{"formula": "HfRh9V2", "sg": "P-3m1", "case": "(0001) in-plane biaxial strain of -0.8%", "xc": "HSE06 hybrid DFT", "density of electronic states g(E) within roughly 0.4 eV on either side of the Fermi level [states/eV per atom]": 0.420, "strain energy [meV atom⁻¹]": 3.491, "average in-plane stress (tensile positive) [GPa]": -5.108}
{"formula": "PtCu3", "sg": "C2/m", "xc": "r2SCAN meta-GGA", "lowest q = 0 optical phonon frequency ν_opt (minus sign if imaginary) [cm⁻¹]": 99.07}
{"formula": "Al4Rh3Ru", "sg": "P4/mmm", "xc": "MACE-MPA-0 (machine-learned potential)", "mean atomic volume [Å³/atom]": 13.5}
{"formula": "Br6CaLaNa", "sg": "P3", "xc": "WC", "calculated Eg^dir [eV]": 3.345}
{"formula": "Ge3O8Sn", "sg": "C2/m", "xc": "PET-OMAD-S (machine-learned potential)", "mean atomic volume [Å³/atom]": 10.1}
{"formula": "BiF8MgSb", "sg": "Cm", "xc": "vdW-DF2", "conduction-band effective mass [m0]": 1.82}
{"formula": "Ga2Al3N3P2", "sg": "R3m", "xc": "r2SCAN meta-GGA", "lowest q = 0 optical phonon frequency ν_opt (minus sign if imaginary) [cm⁻¹]": 71.25}
{"formula": "O4SiZn2", "sg": "Cmmm", "experiment": "O4SiZn2 (R-3): volume = 12.52 Å³/atom (diffraction)", "xc": "DFT (PBEsol)", "mean atomic volume [Å³/atom]": 9.6}
{"formula": "LaPtZn", "sg": "P-6m2", "xc": "HSE06 hybrid DFT", "lowest q = 0 optical phonon frequency ν_opt (minus sign if imaginary) [cm⁻¹]": 68.31}
{"formula": "LuIrCoIn", "sg": "F-43m", "xc": "SevenNet-l3i5 (machine-learned potential)", "heat of formation [eV per atom]": -0.40}
{"formula": "V5Fe", "sg": "Cmmm", "xc": "HISS", "mean atomic volume [Å³/atom]": 12.3}
{"formula": "Si2Ta3Zr", "sg": "Fmm2", "xc": "HSE06 hybrid DFT", "heat of formation [eV per atom]": -0.69}
{"formula": "wolframite-type InO4Ta", "xc": "AM05", "calculated E_gap [eV]": 3.44}
{"formula": "CaScZn4", "sg": "Pmmm", "case": "(001) in-plane biaxial strain of +1%", "xc": "PET-MAD-S 1.6 (machine-learned potential)", "lowest q = 0 optical phonon frequency ν_opt (minus sign if imaginary) [cm⁻¹]": 86.23}
{"formula": "As3Ba", "sg": "C2/m", "case": "(001) in-plane biaxial strain of +1.6%", "xc": "vdW-DF3-opt2", "mean atomic volume [Å³/atom]": 28.0}
{"formula": "MgO2Zn", "sg": "R3m", "case": "external pressure of 5 GPa", "xc": "PET-MAD-S 1.6+D3(BJ) (machine-learned potential)", "average lattice thermal conductivity at 300 K [W m⁻¹ K⁻¹]": 47.43, "phonon thermal conductivity κph in the plane normal to c at 300 K [W m⁻¹ K⁻¹]": 53.70, "lattice thermal conductivity in the c direction at 300 K [W m⁻¹ K⁻¹]": 34.89, "Tr(κL)/3 at 300 K with zero isotopic mass variance [W m⁻¹ K⁻¹]": 52.24}
{"formula": "C2CuNa", "sg": "P4/mmm", "xc": "SG4", "orientationally averaged effective hole mass (harmonic average) [m0]": 1.613, "Hill-averaged shear modulus GH [GPa]": 22.53, "E_Hill [GPa]": 57.74, "single-crystal elastic constant C11 [GPa]": 39.75, "single-crystal elastic constant C12 [GPa]": 12.10}
{"formula": "Ta4WMo", "sg": "Amm2", "xc": "DFT (PBEsol)", "density of electronic states g(E) within roughly 0.4 eV on either side of the Fermi level [states/eV per atom]": 0.879, "Hill-averaged shear modulus GH [GPa]": 75.27, "E_Hill [GPa]": 204.0, "Γ-point frequency of the computational cell's topmost phonon branch [cm⁻¹]": 216.1, "mixing energy relative to W5Mo and Ta5Mo in the Cmmm structure [meV atom⁻¹]": -61.92, "Poisson's ratio νH in the Hill approximation": 0.355}
{"formula": "Al3As2InSb2", "sg": "Cm", "case": "(010) in-plane biaxial strain of -0.8%", "xc": "DFT (PBEsol)", "mean atomic volume [Å³/atom]": 26.9}
{"formula": "Y2Mn4Sn3Si", "sg": "Amm2", "xc": "DFT (PBEsol)", "remark": "not the ground state", "mixing energy relative to YMn2Si2 and YMn2Sn2 in the I4/mmm structure [meV atom⁻¹]": 11.99, "Poisson's ratio νH in the Hill approximation": 0.342, "longitudinal wave speed cL in a polycrystal [km/s]": 4.717, "transverse sound velocity vt of the polycrystalline aggregate [km/s]": 2.314, "ΘD (elastic) [K]": 292.0}
{"formula": "GaRhTiW", "sg": "Imm2", "xc": "HSE06 hybrid DFT", "density of electronic states g(E) within roughly 0.4 eV on either side of the Fermi level [states/eV per atom]": 0.987}
{"formula": "GaKSn", "sg": "P6_3/mmc", "xc": "BEEF-vdW", "heat of formation [eV per atom]": -0.23}
{"formula": "CoGdSi", "sg": "P4/nmm", "xc": "r²SCAN+SOC", "magnetic moment [μ_B/atom]": 2.43}
{"formula": "PtGe2", "sg": "Pnnm", "experiment": "volume = 17.39 Å³/atom (diffraction)", "xc": "HSE06 hybrid DFT", "mean atomic volume [Å³/atom]": 17.5}